First-principles data

With GFN1-xTB (tight binding), we obtain for Ni8GeSi7 [Pm, No. 6] (under uniaxial strain of +3% in the [100] direction) (remark: doubtful: it relaxed to a cell whose proportions differ from the given one's by over 8%) a V/N of 13.9 Å³ per atom. Calculations on TaNbO5 [Pmm2, No. 25] (under uniaxial strain of -0.5% in the [001] direction) with PBE yield a V/N of 12.8 Å³ per atom. Calculations on Ag5PS4Cl2 [Amm2, No. 38] (under uniaxial strain of +3% in the [001] direction) with PBEsol yield a V/N of 20.7 Å³ per atom. When unstrained Ag5PS4Cl2 (Amm2) is measured, the volume is 21.53 Å³/atom (diffraction). Calculations on ScGaZnO4 [R3m, No. 160] with PBEsol yield a V/N of 11.3 Å³ per atom. With optB88-vdW, we obtain for ZnSbBiO [P4/nmm, No. 129] (at p = 3 GPa) a V/N of 20.4 Å³ per atom. With PBE, we obtain for Sr2VTaO6 [P4/mmm, No. 123] a V/N of 12.8 Å³ per atom. With PET-OMat-S (machine-learned potential), we obtain for W3MoO12 [P4/mmm, No. 123] (+1% (110) biaxial strain) a V/N of 14.4 Å³ per atom. Calculations on SrAlGa [P-6m2] with PET-OMat-S (machine-learned potential) yield a V/N of 27.1 Å³ per atom.